Calculated properties

compound; symmetry; system; method; remark; result; experiment
MoVB3; No. 12; 2/2 superlattice; PBEsol; -; formation energy -0.66 eV per atom; -
ordered Hf0.5Ti0.5In0.5Al0.25Ga0.25; No. 25; 1/1 superlattice; HSE12s+SOC; -; theoretical band gap 0.00 eV; -
Bi2Eu4O; No. 139; -; r²SCAN; -; largest spin moment on one atom 6.580 μB; -
RuFeLa2Ge2; No. 115; 1/1 superlattice; r²SCAN+rVV10; -; volume 21.1 Å³ per atom; -
CoPdSi2; P21/m; 1 + 1 superlattice; MACE-MPA-0 (machine-learned potential); -; volume 13.1 Å³ per atom; -
Zr3SiC; No. 63; -; r²SCAN; -; formation energy -0.92 eV per atom; -
ordered Mo0.5W0.5FePt2; No. 123; 2/2 superlattice; LDA; -; volume 13.9 Å³ per atom; -
Sc2SbS; No. 166; -; LDA; -; density of states within about 0.4 eV of the Fermi level 0.475 states/eV per atom; -
Pt3Al; Pm-3m; -; r²SCAN+rVV10; -; density of states within about 0.4 eV of the Fermi level 0.566 states/eV per atom; -
AuLi2Sb; No. 216; -; r²SCAN; -; density of states within about 0.4 eV of the Fermi level 0.070 states/eV per atom; -
3R-copper scandium oxide; -; -; DSH; -; median energy of the optical transitions 8.827 eV; -
SnAgCo2; No. 123; -; MACE-MPA-0 (machine-learned potential); -; formation energy 0.26 eV per atom; -
barium disilicide (BaSi2); No. 191; -; r²SCAN; -; "lattice constant a 4.114 Å; lattice constant c 5.117 Å; density 4.285 g/cm³; mean distance to the nearest neighbour 2.747 Å; mean distance from Ba to its 12 nearest neighbours 3.491 Å"; "a = 4.39, c = 4.83 Å (diffraction); BaSi2 (orthorhombic BaSi2 type, Pnma): density 3.54 g/cm³"
boron monoselenide (BSe); -; two-dimensional structure, two monolayers in the same orientation, selenium above selenium; mBEEF; -; ionization potential 5.97 eV; -
AlZnAuCuSc4; No. 160; 1/1 superlattice; PBEsol; -; volume 18.2 Å³ per atom; -
SnInTi6; No. 25; 1/1 superlattice; MS-B86bl; doubtful: it includes the strain energy of another functional's geometry; formation energy -0.26 eV per atom; -
Rb2Pb2AsBi; No. 156; -; PBEsol; -; "onset of strong absorption (10 per μm) 1.016 eV; reflectance at 589 nm 40.44 %; refractive index at 589 nm 3.603; extinction coefficient at 589 nm 1.734; refractive index at 193 nm 0.829; extinction coefficient at 193 nm 1.414"; -
Rh2SrB2; No. 70; -; OFR2; -; density of states within about 0.4 eV of the Fermi level 0.242 states/eV per atom; -
RhMn3Ti2Zr2; No. 123; 4/4 superlattice; PET-OMat-S (machine-learned potential); doubtful: it relaxed to a cell whose proportions differ from the given one's by over 8%; "shear modulus (Hill average) 52.97 GPa; Young's modulus (Hill average) 142.0 GPa; elastic constant C11 249.1 GPa; elastic constant C12 88.86 GPa; elastic constant C13 101.5 GPa; elastic constant C33 255.3 GPa"; -
ordered GaAs0.5Sb0.5; No. 166; -; MACE-MPA-0 (machine-learned potential); -; volume 21.4 Å³ per atom; -
Li2GeSe3; No. 9; -; r²SCAN; doubtful: it includes the strain energy of another functional's geometry; formation energy -0.92 eV per atom; -
Ni2CoFe; No. 123; -; PBEsol+DMFT; -; "largest lasting moment of a d shell in the paramagnet 2.297 μB; largest instantaneous moment of a d shell 2.611 μB"; -
SnCu4Sc; No. 216; -; rMS-RPBEl; -; density of states within about 0.4 eV of the Fermi level 0.564 states/eV per atom; -
Ag2CsBrCl2; No. 63; -; r²SCAN; -; hole mass (harmonic mean over directions) 1.606 m_e; -
ordered MgS0.5Te0.5; No. 122; -; PET-MAD-S 1.6 (machine-learned potential); -; formation energy -1.35 eV per atom; -
ZnNi2Fe2Ta; No. 44; 1/1 superlattice; r²SCAN; doubtful; volume 12.6 Å³ per atom; -
Ti2PSe2; -; two-dimensional structure, double layer, interlayer rotation 180°, Se at the P top site; LDA; doubtful; work function 5.58 eV; -
tin diselenide (SnSe2); No. 122; -; r²SCAN; -; formation energy -0.38 eV per atom; SnSe2 (P-3m1): formation enthalpy -124.7 kJ/mol (298 K)
BiCu2Ba2As; No. 164; 2/2 superlattice; PET-MAD-S 1.6 (machine-learned potential); -; bulk modulus 50 GPa; -
ScZrN2; P4/mmm; -; r²SCAN+rVV10; doubtful: it includes the strain energy of another functional's geometry; formation energy -2.23 eV per atom; -
HfSSe; -; two-dimensional structure, double layer, interlayer rotation 180°, Se at the Hf top site; rev-vdW-DF2; doubtful; electron affinity 5.18 eV; -
HfTiNb4; C2/m; 2 + 2 superlattice; r²SCAN; -; density of states within about 0.4 eV of the Fermi level 1.393 states/eV per atom; -